FeSi-type RuSi, -2.25% (001) biaxial strain, out-of-plane dimension fixed
functional: DFT-HSE06
remark: doubtful: the step to a band edge, which was taken from another method's bands, may not hold here
calculated smallest direct gap: 0.849 eV
experiment: unstrained RuSi (P213): band gap 0.26 eV (electrical transport)

HfZrSe₄, two-dimensional crystal, uniaxially strained in-plane by -2.4%, normal to a shortest lattice vector
functional: HSEsol
calculated smallest direct gap: 0.829 eV

CdZnTe₂ (R3m)
functional: DFT-PBE
calculated smallest direct gap: 0.618 eV

Ag₃AsSe₃ (R3c), at 6 GPa
functional: PBEsol+D3(BJ)
calculated smallest direct gap: 0.860 eV